formula  space group  case  method  remark  result  experiment
Mg₃Pb₃S₅Se  P3m1, trigonal  -  PET-OMAD-S (machine-learned potential)  -  Voigt–Reuss–Hill shear modulus 34.96 GPa; Young's modulus E in the Hill approximation 88.17 GPa; C11 97.24 GPa; C12 37.74 GPa; C13 43.66 GPa; C33 111.6 GPa  -
PbSe  -  atomically thin sheet, +0.5% uniaxial strain in its plane, at right angles to a shortest lattice vector  PET-OMat-S (machine-learned potential)  without LO-TO splitting  highest-frequency Γ mode without LO–TO splitting 164 1/cm  -
rutile SnO2  P42/mnm  -  MACE-MPA-0 (machine-learned potential)  -  Voigt–Reuss–Hill shear modulus 84.54 GPa; Young's modulus E in the Hill approximation 218.2 GPa; C11 218.8 GPa; C12 139.3 GPa; C13 130.1 GPa; C33 355.1 GPa  shear modulus 101.8 GPa (cassiterite (rutile structure), 298 K, isotropic average), Young's modulus 263 GPa (298 K), C11 261.7 GPa (cassiterite (rutile structure), 298 K), C12 177.2 GPa (cassiterite (rutile structure), 298 K), C13 155.5 GPa (cassiterite (rutile structure), 298 K), C33 449.6 GPa (cassiterite (rutile structure), 298 K)
AlGa₂Mn₂  Cmmm, orthorhombic  -  PBE  doubtful  unit-cell edge length a 3.832 angstrom; cell length b 13.70 angstrom  -
SSiZr  P4/nmm, tetragonal  -  PBE  -  volume 17 A^3/atom  volume 16.95 Å³/atom (diffraction)
Pt3Al  Pm-3m  -  EAM (force field)  without LO-TO splitting  highest-frequency Γ mode without LO–TO splitting 274 1/cm  -
wurtzite MgTe  P6₃mc, hexagonal  +2.4% uniaxial strain along [0001]  PBE  -  unit-cell edge length a 4.577 angstrom; lattice constant c 7.681 angstrom; density ρ 3.621 g/cc; mean nearest-neighbour (NN) spacing 2.822 angstrom; shortest Te nearest-neighbour distance 2.822 angstrom; longest center-to-vertex distance in the Te coordination polyhedron 2.850 angstrom  unstrained MgTe (wurtzite, P63mc): a = 4.52, c = 7.33 Å, density 3.86 g/cm³ (calculated (X-ray) density)
Cu₄Ga₄IrNi  P4mm, tetragonal  -  PBEsol  -  volume 13 A^3/atom  -